Crystal	Space group	Case	measured	Theory	Remark	Result
Cu6S2HCl	C2	-	-	DFT (PBE)	doubtful	hole eff. mass (directional harmonic avg.) 1.075 m₀
potassium tetrabromopalladate (K₂PdBr₄)	#123	-	volume = 33.79 Å³/atom (diffraction)	PET-OMAD-S (machine-learned potential)	-	average volume per atom 33.1 A^3/atom
LaRhGe₃	#107	+1% biaxial strain in the (001) plane	-	r2SCAN meta-GGA	-	average volume per atom 20.1 A^3/atom
hafnium zirconate (HfZrO₄)	#11	-	-	HSE06@PBE	-	calculated minimum direct energy gap 6.330 eV
Pb₂Ga₂S₅	#164	-	-	DFT-LDA	-	density of states within about 0.2 eV of the Fermi energy 0.085 states/eV per atom; second-order elastic constant C11 25.00 GPa; second-order elastic constant C12 116.1 GPa; second-order elastic constant C13 31.80 GPa; second-order elastic constant C33 65.56 GPa; second-order elastic constant C44 5.46 GPa
AlN	F-43m	-1% biaxial strain in the (111) plane	unstrained AlN (P63mc): volume = 10.43 Å³/atom (diffraction)	DFT (PBE)	-	average volume per atom 10.5 A^3/atom
CdHgSSe	#160	-2% biaxial strain in the (0001) plane	-	revPBE	without LO-TO splitting	top zone-centre optical mode 260 1/cm
In₃Al₅	#10	-	-	r2SCAN meta-GGA	doubtful: the cells may differ in a second way, such as a distortion that only some of them made, so their differences needn't come from the stated change	mean distance between the indium site and the 12 closest atoms 3.092 Å